At the r2SCAN+U level, CaBiGaO₄ [Pbca, #61] (nonmagnetic calculation) shows a calculated density of 5.80 g/cc.
According to r2SCAN+U, Cs3Na2Mn2F9 [I4/mmm] has a formation energy from the elements of -2.98 eV/atom.
According to r2SCAN, antimony trifluoride [Ama2, #40] has a computed band gap of 5.05 eV. In the lab, it shows an optical gap of 4.3 eV (UV-vis-NIR absorption edge).
According to r2SCAN+U, TaWO₅ [P2₁/c, #14] has a volume per atom of 11.8 Å^3/atom.